Calculated properties

γ-TiH [P42/mmc], +2.4% biaxial strain in the (001) plane, other dimensions held by r²SCAN → mean distance to the nearest neighbour 1.893 Å, shortest distance from Ti to its first shell of neighbours 1.893 Å, longest distance from Ti to its first shell of neighbours 1.893 Å
ZrSiCSn [P3m1, trigonal] by AM05 → density of states within about 0.2 eV of the Fermi level 0.548 states/eV per atom
Cd3SeTe2 [Imm2, orthorhombic], (010) in-plane biaxial strain of -0.75% by PBEsol → volume 31.6 Å³/atom
Cd2TeS [P4/mmm] by r²SCAN (remark: doubtful) → density of states within about 0.2 eV of the Fermi level 0.140 states/eV per atom
SrLa2SnO6 [R32] by PBE → electron effective mass 0.54 m_e
PX-phase lead(II) titanate by PBE → volume 15.3 Å³/atom [lab value: volume = 14.65 Å³/atom (293 K, diffraction)]
RuTiPb2O6 [I4/m, tetragonal], +0.8% [001] uniaxial strain by SevenNet-0 (machine-learned potential) → volume 12.6 Å³/atom
gallium mononitride (GaN) by PBE → elastic constant C33 356.9 GPa, elastic constant C44 89.30 GPa, Poisson's ratio (Hill average) 0.248, Vickers hardness (empirical estimate) 15.73 GPa, longitudinal speed of sound in a polycrystal 7.256 km/s, transverse speed of sound in a polycrystal 4.197 km/s [lab value: C33 = 398 GPa (single crystal, 300 K), C44 = 98 GPa (wurtzite, single crystal, 303 K, resonant ultrasound spectroscopy with laser-Doppler interferometry), Poisson's ratio = 0.18 (single crystal, 298 K), microindentation hardness = 10.2 GPa (wurtzite), longitudinal speed of sound = 7.8 km/s (from the single-crystal elastic constants), transverse speed of sound = 4.44 km/s (from the single-crystal elastic constants)]
AlPdLi2 [F-43m, cubic] by r2SCAN+rVV10 → lowest optical phonon at the zone centre (negative if imaginary) 202.0 cm⁻¹
Ca3AsBr3 [Pm-3m], on the lattice of Ca3AsCl3 by WC → calculated band gap 1.29 eV
Al3PAsSb [Imm2, orthorhombic] by r²SCAN (remark: doubtful: it includes the strain energy of another functional's geometry) → formation energy -0.49 eV/atom
Ag2Mg [Fd-3m, cubic] by PET-MAD-S 1.6 (machine-learned potential) → lowest optical phonon at the zone centre (negative if imaginary) -30.77 cm⁻¹